First-principles data

Compound & Symmetry & Method & Remark & Cell volume per atom [Å³ per atom] & measured \\
\hline
aluminum antimonide & - & PET-OMAD-S (machine-learned potential) & - & 29 & volume 28.86 Å³/atom (diffraction) \\
GaPd2Sb & Pmn2_1 & GGA-PBEsol & - & 17 & - \\
Na3TaSb2O9 & P-3m1 & LDA & - & 12 & - \\
rutile TiO2 & P42/mnm & SevenNet-0+D3(BJ) (machine-learned potential) & - & 11 & volume 10.39 Å³/atom (300 K, diffraction) \\
MoSiC2 & P3m1 & r²SCAN & - & 12 & - \\
AlCrMo & I4mm & GGA-PBE & doubtful & 14 & - \\
germanium & - & GFN1-xTB (tight binding) & - & 24 & volume 22.64 Å³/atom (298 K, diffraction) \\
GaIn3Se3Te & Cm & PET-OMAD-S+D3(BJ) (machine-learned potential) & - & 28 & - \\
InScO3 & C2/m & CHGNet 0.3.0+D3(BJ) (machine-learned potential) & - & 13 & - \\
Fe2NiRu & P4/mmm & GGA-PBE & - & 12 & - \\
rock-salt germanium telluride & Fm-3m & MACE-MPA-0 (machine-learned potential) & - & 27 & volume 27.16 Å³/atom (diffraction) \\
indium monoselenide & R3m & LDA & - & 28 & - \\